Simulation summary

crystal	symmetry	measured	method	remark	result
delafossite YCuO2	R-3m	-	hybrid DFT (HSE06)	-	calculated least direct gap 4.02 eV
CuCd2GaTe4	I-42m	-	hybrid DFT (HSE06)	-	calculated least direct gap 1.32 eV; density 5.74 g/cm³; energy above competing phases 21 meV/atom
silver metaantimonate (AgSbO3)	C2/m	AgSbO3 (Fd-3m): band gap = 2.3 eV (powder, spectroscopic ellipsometry)	DFT (r2SCAN)	-	calculated least direct gap 0.65 eV
In1 K1 Te2	I4/mcm	-	hybrid DFT (HSE06)	-	calculated least direct gap 1.99 eV
Br3 Sb1 Sr3	Pm-3m	-	hybrid DFT (HSE06)	-	calculated least direct gap 2.29 eV
Cd3In2S6	R3	-	hybrid DFT (HSE06)	-	calculated least direct gap 2.28 eV
hübnerite (manganese tungsten oxide)	-	-	r2SCAN+U+rVV10	-	calculated least direct gap 2.59 eV
zinc tungsten oxide (ZnWO4)	P2/c	-	hybrid DFT (HSE06)	-	calculated least direct gap 4.43 eV
2H-carborundum	-	SiC (cubic, F-43m): smallest direct gap = 6.0 eV (300 K)	hybrid DFT (HSE06)	-	calculated least direct gap 5.06 eV
strontium dioxide (SrO2)	I4/mmm	-	hybrid DFT (HSE06)	-	calculated least direct gap 4.67 eV
Al1 N3 Si1 Sr1	P21	-	hybrid DFT (HSE06)	-	calculated least direct gap 4.75 eV
K2GeTe4	P21/c	K2GeTe4 (monoclinic): density = 4.23 g/cm³ (directly measured)	HSEsol	-	calculated least direct gap 1.89 eV; density 4.27 g/cm³; energy above competing phases 0 meV/atom
pyrochlore Ca2Ru2O7	-	-	DFT (r2SCAN)	-	calculated least direct gap 0.16 eV
orthophosphoric acid (H3PO4)	R3	-	hybrid DFT (HSE06)	-	calculated least direct gap 8.49 eV
KZn4P3	R-3m	-	LAK	-	calculated least direct gap 1.31 eV
S4 Si1 Te4 V4	F-43m	-	hybrid DFT (HSE06)	-	calculated least direct gap 0.89 eV
Al2 S4 V1	P-3m1	-	hybrid DFT (HSE06)	-	calculated least direct gap 1.97 eV
Ca4P2O	I4/mmm	-	hybrid DFT (HSE06)	-	calculated least direct gap 2.30 eV
Cd1 Cs1 Lu1 Te3	Cmcm	-	hybrid DFT (HSE06)	-	calculated least direct gap 2.27 eV
Ba2 C3 Mg1 O9	P31c	-	hybrid DFT (HSE06)	-	calculated least direct gap 6.16 eV
Ge1 Sc1 Se3	R-3	-	hybrid DFT (HSE06)	-	calculated least direct gap 2.06 eV
calcium nitride chloride (Ca2NCl)	R-3m	-	hybrid DFT (HSE06)	-	calculated least direct gap 3.47 eV
alpha-anhydrous cadmium sulfate	Pmn21	-	hybrid DFT (HSE06)	-	calculated least direct gap 5.57 eV
Ag1 Al1 Cs2 F6	Fm-3m	-	hybrid DFT (HSE06)	-	calculated least direct gap 5.70 eV; calculated band gap with spin-orbit coupling 5.62 eV
terbium sesquiselenide (Tb2Se3)	Pnma	-	HSE06+D3	4f levels left out	calculated least direct gap 0.77 eV
S1 Sc2 Se2	Fddd	-	hybrid DFT (HSE06)	-	calculated least direct gap 1.55 eV
Ca3N2	P-3m1	Ca3N2 (α, anti-bixbyite, Ia-3): band gap = 1.55 eV	hybrid DFT (HSE06)	-	calculated least direct gap 2.95 eV
Zn2SeS	P-4m2	-	hybrid DFT (HSE06)	-	calculated least direct gap 2.76 eV; calculated band gap with spin-orbit coupling 2.66 eV
zinc-blende GeSi	-	-	r2SCAN+rVV10	-	calculated least direct gap 2.22 eV
SiC4H8Br4	P-421c	-	hybrid DFT (HSE06)	-	calculated least direct gap 5.54 eV
Mg3Ni3MnO8	R-3m	-	r2SCAN+U	-	calculated least direct gap 2.78 eV
Lu1 O9 Sb3	P21/m	-	hybrid DFT (HSE06)	-	calculated least direct gap 3.38 eV